Calculations on cubic Cs2SnBr6 with DD-RSH-CAM with spin-orbit coupling yield a computed band gap of 3.69 eV. With hybrid DFT (HSE06), we obtain for LaIrSe3 (Pnma) a computed band gap of 1.02 eV. With r2SCAN+D4, we obtain for Pt(IO3)2 (P-1) a computed band gap of 0.87 eV. Calculations on K2OsTaO6 (P63/mmc) with DFT (r2SCAN) yield a computed band gap of 0.91 eV. With r2SCAN+rVV10, we obtain for NaMn2SbTe (P3m1) a computed band gap of 0.33 eV. With r2SCAN+D4, we obtain for (SeCl3)(SO3Cl) (R-3) a computed band gap of 2.45 eV. Calculations on the cesium titanium fluoride Cs2TiF6 (Fm-3m) with DD-r2SCANH with spin-orbit coupling yield a computed band gap of 11.32 eV. With DFT (PBE), we obtain for Li3SbS4 (P-43m) a computed band gap of 2.58 eV. Calculations on the barium iridium silicide BaIrSi (P4/nmm) with r2SCAN+rVV10 yield a computed band gap of 0.00 eV. Calculations on CaNi3 (R-3m) with DFT (r2SCAN) yield a computed band gap of 0.00 eV. When CaNi3 (R-3m) is measured, the band gap is 0 eV (a metal, no gap). With DFT (r2SCAN), we obtain for BaH(NH2) (C2/m) a computed band gap of 3.15 eV. Calculations on intermetallic Hf3Ru2Pt7 (P4/mmm) with DFT (r2SCAN) yield a computed band gap of 0.00 eV.